Calculated properties

DFT (r2SCAN) run on intermetallic LiZn₂Ga (No. 59) finished: volume = 14.5 Å³/atom
DFT (r2SCAN) run on AgNbO3 (Cmcm) finished: volume = 12.1 Å³/atom; vs experimental value: AgNbO3 (Pbcm): volume = 12.15 Å³/atom (292 K, diffraction)
DFT (r2SCAN) run on intermetallic MnFe₁₄Rh (No. 65) finished: volume = 12.2 Å³/atom
DFT (r2SCAN) run on barium neodymium oxide (Ba₃Nd₄O₉) (No. 9) finished: volume = 17.0 Å³/atom
r²SCAN+U run on BaMn2Fe4O11 (P63/mmc) finished: volume = 10.6 Å³/atom
hybrid DFT (HSE06) run on strontium tantalum oxide (Sr₃Ta₂O₈) (No. 15) finished: volume = 15.3 Å³/atom
DFT (r2SCAN) run on intermetallic YMg₂Pt (No. 63) finished: volume = 21.8 Å³/atom
hybrid DFT (HSE06) run on Ca₄Zr₄Ge₇O₂₄(CO₄) (No. 1) finished: volume = 13.0 Å³/atom
hybrid DFT (HSE06) run on ordered Cd₀.₅Zn₀.₅S (No. 115) finished: volume = 22.6 Å³/atom
r²SCAN+rVV10 run on radium bismuth iron sulfide (Ra₂BiFeS₅) (No. 62) finished: volume = 28.0 Å³/atom
DFT (r2SCAN) run on Ga4GeSb2Te (I-4) finished: volume = 27.6 Å³/atom
r²SCAN+rVV10 run on MgCd3S4 (P-43m) finished: volume = 24.4 Å³/atom